Simulation summary

Task: estimate the HSEsol result for Ag2TeS3 (Cc).
Answer: enthalpy of formation -0.09 eV/atom

Q: What does r²SCAN give for Y3Mg4Ga2 (P-62m)?
A: The ρ is 3.91 g/cm3, the formation energy with respect to competing phases is 10 meV/atom, the cohesion energy is 3.18 eV/atom and the Fermi-level density of states is 0.34 per eV per atom.

Q: What does r2SCAN+rVV10 give for Cl$_{8}$O$_{2}$Se$_{4}$Te$_{3}$W$_{2}$ (Cc, monoclinic)?
A: The ρ is 4.69 g/cm3, the formation energy with respect to competing phases is 2 meV/atom and the cohesion energy is 3.61 eV/atom.

Q: What does r2SCANh give for α-lead fluoride?
A: The calculated lowest direct bandgap is 5.76 eV, the ρ is 8.52 g/cm3 and the formation energy with respect to competing phases is -196 meV/atom.
Experiment gives it a density of 8240 kg/m³ (orthorhombic, 298 K). Experiment gives PbF2 (Fm-3m) a band gap of 5.84 eV (298 K, reflectance).

Q: What does r²SCAN give for FeTe$_{3}$Th (Cmcm, orthorhombic)?
A: The largest local moment is 3.35 μB, the J$_{s}$ is 0.00 T and the lowest energy among non-FM spin configurations, referenced to FM is -58 meV per magnetic atom.

Task: estimate the r²SCAN result for ZrCoZnGa4 (P4/mmm) (no spin).
Answer: enthalpy of formation -0.43 eV/atom

Task: estimate the GGA-PBE result for B$_{4}$SiV$_{3}$ (Pmmm, orthorhombic).
Answer: enthalpy of formation -0.65 eV/atom

Task: estimate the r2SCAN+U result for FeO$_{4}$SrY (P4/nmm, tetragonal).
Answer: magnetization M 0.00 μB per atom

Q: What does r²SCAN give for nitratine (sodium nitrate)?
A: The ε$_{∞}$ (r2SCAN) is 2.21.

Q: What does r2SCAN+rVV10 give for CsTaO2Br2 (P-62m)?
A: The magnetization M is 0.00 μB per atom.

Task: estimate the r2SCAN+U result for CoF$_{6}$Mn (P-1, triclinic).
Answer: enthalpy of formation -2.49 eV/atom

Task: estimate the HSE result for glaserite-type LuO$_{8}$Rb$_{3}$V$_{2}$.
Answer: calculated VBM–CBM gap 5.00 eV

Q: What does r2SCAN+rVV10 give for Cs2PSe5 (P-1)?
A: The calculated lowest direct bandgap is 1.85 eV.

Task: estimate the r²SCAN result for Fe$_{3}$MnO$_{8}$V (Cm, monoclinic).
Answer: volume 11.1 Å³/atom

Q: What does r2SCAN+U give for VMoO$_{5}$ (vanadyl molybdate) (P4/n, tetragonal)?
A: The ρ is 4.01 g/cm3 and the formation energy with respect to competing phases is -7 meV/atom.

Task: estimate the r²SCAN result for PbRbSm (Pnma, orthorhombic).
Answer: ρ 6.31 g/cm3